Calculated properties

At the PET-MAD-S 1.6 (machine-learned potential) level, Al3S4 (Fd-3m) shows a lowest optical phonon frequency at Γ (imaginary shown as negative) of 140.9 cm^-1. Measurements on SiC (F-43m) find a volume of 10.35 Å³/atom (diffraction). According to LDA, 3C-carborundum (F-43m) has a V/N of 10.1 Å³/atom. Experiment gives SnO (P4/nmm) a density of 6.45 g/cm³ (given as specific gravity) and a = 3.79, c = 4.83 Å (romarchite). At the rev-vdW-DF2 level, tetragonal tin(II) oxide (initial space group Cmce) shows a D_calc of 6.244 g/cm^3, an average distance from each atom to its closest neighbor of 2.246 Å, a cell length a of 3.846 Å, a unit cell dimension c of 4.845 Å and a shortest Sn–X distance (X any atom) of 2.246 Å. According to PBEsol, Co2PI (P-6m2) (under 15 GPa pressure) has a N(E) within ~0.2 eV of EF of 0.681 states/eV per atom and a Fermi velocity averaged over the Fermi surface of 3.348 10⁵ m/s. In the lab, Mg2SiO4 (Fd-3m) shows a volume of 9.36 Å³/atom (diffraction). According to PBEsol, ringwoodite (dimagnesium silicate) has a V/N of 9.5 Å³/atom. At the r2SCAN level, Al4NSb3 (Cmmm) shows a formation energy of 0.42 eV per atom. According to PW91, NbTaN2 (P-6) (+1.5% biaxial strain parallel to (0001)) (remark: doubtful) has a N(E) within ~0.4 eV of EF of 0.132 states/eV per atom. At the r2SCAN level, AlScGeO (R-3m) shows a calculated VBM–CBM gap of 0.00 eV. In experiments on WMoS4 (alloy, P63/mmc), the smallest direct gap is 1.85 eV (photoluminescence). According to rVV10, WMoS4 (P-6m2) has a calculated min. direct gap of 1.398 eV. According to MACE-MPA-0 (machine-learned potential), AlGaIn2Se6 (R3) has a formation energy of -0.51 eV per atom. According to optB88-vdW, monoclinic Nb6C5 (C2/m) (+2.4% biaxial strain in the (001) plane, other dimensions held) has a N(E) within ~0.4 eV of EF of 0.361 states/eV per atom. According to r2SCAN, Sc2In3AlN6 (Fmmm) (+0.75% shear strain between [010] and [001]) has an average distance from each atom to its closest neighbor of 2.191 Å, a shortest In–neighbor distance in the first coordination shell of 2.259 Å and a longest center-to-vertex distance in the In coordination polyhedron of 2.283 Å.